Computed values

When hexagonal NbC2 (space group #191) is calculated with PBEsol, the electronic density of states near the Fermi level (within about 0.2 eV) is 0.443 states/eV per atom and the average vF is 8.412 10⁵ m/s.
We ran r2SCAN on rhombohedral PdF3 (space group #167) and found that its electronic density of states near the Fermi level (within about 0.2 eV) is 0.597 states/eV per atom.
We ran r2SCAN on TiMo (space group Pm-3m) and found that its electronic density of states near the Fermi level (within about 0.2 eV) is 1.711 states/eV per atom, its average vF is 4.272 10⁵ m/s, its unscreened plasma energy averaged over polarisation directions is 8.529 eV and its direction-averaged resistivity scaling figure of merit (ρ0λ) is 3.677 10⁻¹⁶ Ω m².
We ran PBEsol on trigonal Mg3Sb2 (space group #164) ((0001) in-plane biaxial strain of -3%) and found that its lowest optical-branch frequency at the BZ center (negative for an imaginary mode) is 81.04 cm-1.
We ran bond-order (force field) on tetragonal ZnCdTe2 (space group #115) and found that its CdTe–ZnTe mixing energy (F-43m endmembers as reference) is 5.563 meV per atom.
Measurements on BP (F-43m) find a density of 2.89 g/cm³. We ran r2SCAN on hexagonal BP (space group #194) and found that its theoretical density is 3.369 g/cm3, its mean NN distance is 2.176 Å, its unit cell dimension a is 3.069 Å, its unit-cell edge length c is 5.049 Å and its minimum nearest-neighbour distance for B is 2.176 Å.
Experiment gives unstrained SiC (3C, F-43m) a band gap of 2.2 eV (bulk). We ran GW (G₀W₀@PBE) on zinc-blende SiC (under uniaxial strain of +4.5% in the [111] direction, other dimensions fixed) and found that its computed Eg is 2.05 eV.
Experiment gives unstrained Bi2O2Se (I4/mmm) a hole mass of 0.3 m_e (single crystal, transverse, ARPES). When tetragonal Bi2O2Se (space group #139) ((001) in-plane biaxial strain of +2.25%) is calculated with PBE+D4 (remark: doubtful: the gap is so narrow that the bands may be inverted), the harmonic mean of the directional hole effective masses is 0.487 m₀.
Measurements on MgO (Fm-3m) find a bulk modulus of 162.8 GPa (periclase, 298 K, adiabatic, Voigt-Reuss-Hill average). When cubic MgO (space group #225) is calculated with PET-OMAD-S (machine-learned potential), the bulk modulus K is 163 GPa.
We ran PET-OMAD-S (machine-learned potential) on tetragonal Ti2CN (space group #123) and found that its bulk modulus K is 259 GPa.
When MgSnN2 (space group R-3m) is calculated with PBEsol, the directionally averaged long-wavelength refractive index is 2.581 and the refractive index difference ne − no is -0.202.
Experimentally, TiH2 (Fm-3m) has a volume of 7.25 Å³/atom (diffraction). We ran PBE on delta-TiH2 and found that its volume is 7.2 Å^3/atom.